[GGA-PBE] B2 CoFe (Pm-3m): density = 8.302 g/cm³, mean distance to the nearest neighbour = 2.461 Å, lattice constant a = 2.842 Å, mean distance from the Co site to its 12 nearest neighbours = 2.588 Å; vs experiment: density 8.23 g/cm³ (wairauite, calculated from X-ray cell), a = 2.857 Å (CsCl type)
[WC] monoclinic InGaAl2O6 (Cm): hole mass (harmonic mean over directions) = 1.001 m_e
[DFT-LDA] CaHf2O5 (Cmcm) (remark: doubtful): hole mass (harmonic mean over directions) = 1.473 m_e
[PET-OMAD-S (machine-learned potential)] AuAl (P21/m): energy of formation = -0.42 eV/atom; vs experiment: AuAl (phase not stated): formation enthalpy -18.5 kcal/mol (298 K)
[PW91] orthorhombic Mg2SSe (Ima2): energy of formation = -1.37 eV/atom
[GGA-PBE] 19H-SiC (P3m1): energy of formation = -0.27 eV/atom; vs experiment: SiC (phase not stated): formation enthalpy -65.3 kJ/mol, or -0.338 eV/atom (298 K)
[GGA-PBEsol] rhombohedral In2AlGaO6 (R3), at 9 gigapascals: change in volume = -4.619 %
[GGA-PBE] B20 NiSi (P213): lattice constant a = 4.523 Å, density = 6.230 g/cm³, mean distance to the nearest neighbour = 2.369 Å, shortest distance from Si to its first shell of neighbours = 2.369 Å, longest distance from Si to its first shell of neighbours = 2.452 Å; vs experiment: NiSi (orthorhombic, Pnma): density 5.92 g/cm³ (theoretical density)
[GGA-PBE] wurtzite ZnO: volume = 12.4 Å³/atom; vs experiment: volume 11.90 Å³/atom (293 K, diffraction)
[HSE06@PBE] tetragonal Cs2BaSnI6 (P4/m), (001) biaxial strain, ε = +1%: calculated smallest direct gap = 2.219 eV
[PBE+D3(BJ)] trigonal Ga2TeSe (P3m1), (0001) biaxial strain, ε = +2.4%: lattice constant a = 4.032 Å, lattice constant c = 31.85 Å, density = 5.125 g/cm³, mean distance to the nearest neighbour = 2.533 Å, shortest distance from Ga to its first shell of neighbours = 2.445 Å, longest distance from Ga to its first shell of neighbours = 2.666 Å
[GGA-PBEsol] orthorhombic GaAlN2 (Pmn2_1), (100) biaxial strain, ε = -1.5%: hole mass (harmonic mean over directions) = 0.625 m_e, energy relative to the unstrained cell = 6.130 meV/atom, mean in-plane stress, positive in tension = -5.911 GPa
[GGA-PBE] monoclinic Cr4TiVC4 (C2/m): volume = 9.8 Å³/atom
[GFN1-xTB (tight binding)] monoclinic SnSi5Ge6 (Cm) (remark: doubtful): mean electron mass = 0.31 m_e
[GGA-PBE] ZnHgBr4, 2D form, isotropic in-plane strain of +3.6% (remark: without LO-TO splitting): top optical phonon = 139 cm-1
[GGA-PBE] spinel Co3S4, (001) biaxial strain, ε = +1.5%: density of states within about 0.4 eV of the Fermi level = 0.688 states/eV per atom, energy relative to the unstrained cell = 3.619 meV/atom, mean in-plane stress, positive in tension = 2.751 GPa